Calculated properties

formula & space group & case & functional & result & experimental value \\
\hline
rhombohedral Al1 Ga1 O3 & R32 & (10$\bar{1}$0) in-plane biaxial strain of -2.4% & HSE06@PBE & calculated E$_{g}$ (direct) 5.776 eV & Al1 Ga1 O3 (alloy, R-3c): band gap 6.45 eV (film, XPS energy-loss onset) \\
Pb2Mn2PAs & Pmm2 & - & PBE & average volume per atom 21.1 Å³/atom & - \\
C40 HfSn$_{2}$ & - & (0001) in-plane biaxial strain of +1.2% & PBEsol & DOS within ~0.2 eV of E$_{F}$ 0.419 states/eV per atom; mean in-plane stress σ$_{∥}$ (positive = tensile) 2.675 GPa & - \\
MgCdSe2 & P3m1 & - & HSE06 & calculated E$_{g}$ 2.26 eV & - \\